Simulation summary

CsNaPH [P3m1], at 2 GPa by r²SCAN+D4 → static dielectric constant ε0 8.3
hexagonal RbSrCO₃F [P6̄m2] by r²SCAN+D3(BJ) → static dielectric constant ε0 6.7
β-As₂Te₃, uniaxially strained by -3% along [0001] by HISS → calculated band-gap energy 0.44 eV; vs lab value: unstrained As2Te3 (C2/m): band gap 1.0 eV (298 K)
BaS3 [Cmcm] by M06-2X → calculated minimum direct energy gap 3.942 eV; vs lab value: BaS3 (P-421m): optical gap 2.6 eV (give or take 0.1, at room temperature, from a Tauc plot of transmittance, on a polycrystalline film)
MoWO6 [P-1] by DFT-HSE06 → volume 13.7 Å3/atom
trigonal FrKAg₂Te₂ [P3̄m1] by r²SCANh → calculated minimum direct energy gap 1.379 eV
monoclinic PtSeSO₈ [Cm], biaxially strained by -0.8% in the (010) plane by PET-OMat-S+D3(BJ) (machine-learned potential) → energy relative to the unstrained structure 0.304 meV atom⁻¹, half-trace of the in-plane stress tensor (compression negative) -0.409 GPa
tetragonal PbS₂ [I4/mcm] by r²SCAN0 → volume 23.6 Å3/atom
monoclinic BaSrLa₂I₁₀ [C2] by DFT-PBEsol → average ε∞ 5.517, n∞ (orientational average) 2.349
orthorhombic Pt₂Al [Cmc2₁] by DFT-HSE06 → N(E) within ~0.2 eV of EF 0.368 states/eV per atom
β-SrBr₂ by BEEF-vdW → volume 35.5 Å3/atom; vs lab value: SrBr2 (P4/n): volume 32.22 Å³/atom (diffraction)
monoclinic BeZn₃Te₃S [Cm] by DFT-PBEsol → calculated band-gap energy 1.55 eV